Calculated properties

compound & symmetry & functional & remark & highest zone-center phonon [cm-1] & measured \\
\hline
tetragonal In₂O₆W & I-42m & PBEsol & without LO-TO splitting & 983 & - \\
tetragonal AsCoZr & P4/nmm & PBEsol & without LO-TO splitting & 267 & - \\
BePb3S4 & I-42m & PBEsol & without LO-TO splitting & 432 & - \\
As2S2Se & R3m & rev-vdW-DF2 & without LO-TO splitting & 303 & - \\
tetragonal BrCa₂CoO₃ & P4/nmm & rVV10 & without LO-TO splitting & 677 & - \\
tetragonal Al₃NbNi₂ & P4/mmm & PET-OMat-S (machine-learned potential) & without LO-TO splitting & 346 & - \\
monoclinic Ca₄GaNi₄ & C2/m & MACE-MPA-0 (machine-learned potential) & without LO-TO splitting & 203 & - \\
rhombohedral Ca₂InO₆Sb & R3 & SevenNet-0+D3(BJ) (machine-learned potential) & without LO-TO splitting & 697 & - \\
hexagonal Al₂₃Cr₄ & P6₃/mmc & r2SCAN & without LO-TO splitting & 438 & - \\
SrAlGeH & P3m1 & PBEsol & without LO-TO splitting & 1208 & highest zone-centre phonon = 1220 cm⁻¹ (powder, FT-IR absorption in a KBr pellet) \\
rhombohedral Ge₃S₄Zn & R-3m & PET-MAD-S 1.6 (machine-learned potential) & without LO-TO splitting & 281 & - \\
tetragonal Co₄FeNi₅ & P4/mmm & MEAM (force field) & without LO-TO splitting & 298 & - \\
tetragonal N₅Sr₂Zr₂ & P4/mmm & SG4 & without LO-TO splitting & 766 & - \\
cubic CuSi₂ & Fm-3m & PBEsol & without LO-TO splitting & 238 & - \\
orthorhombic Co₆FeNiPt₂ & Amm2 & PET-OMat-S (machine-learned potential) & without LO-TO splitting & 266 & - \\
Co3CuSe4S4 & C2/m & rVV10 & without LO-TO splitting & 337 & - \\